DFT results

DFT (r2SCAN) gives ZnO (F-43m) an atomic volume of 11.9 Å3/atom. In the lab, ZnO (P63mc) shows a volume of 11.90 Å³/atom (298 K, diffraction).
rSCAN gives VZn₃ (Pm3̄m, cubic) an atomic volume of 13.5 Å3/atom. In the lab, it shows a volume of 14.24 Å³/atom (diffraction).
PBEsol on HSE06 bands + spin-orbit coupling predicts that zinc-blende CdSe (F-43m) has an electron mobility averaged over all directions at 300 K of 754.6 cm²/(V s), a mean electron mobility in the plane of strain at 300 K of 754.6 cm²/(V s), a cross-plane electron mobility (normal to the strained plane, 300 K) of 754.6 cm²/(V s), a hole mobility μh at 300 K (averaged over directions) of 49.93 cm²/(V s), a hole mobility at 300 K averaged over directions in the strained plane of 49.93 cm²/(V s) and a mobility of holes along the normal to the strained plane at T = 300 K of 49.93 cm²/(V s). In experiments on CdSe (F-43m), the electron mobility is 500 cm²/(V s) (β, single crystal, 300 K, largest measured, nearly pure) and the hole mobility is 10 cm²/(V s) (zincblende, intrinsic).
PBE+D3 gives rock-salt CaS (Fm-3m) (-0.8% biaxial strain in the (111) plane) an atomic volume of 22.5 Å3/atom. Measurements on unstrained CaS (Fm-3m) find a volume of 23.03 Å³/atom (diffraction).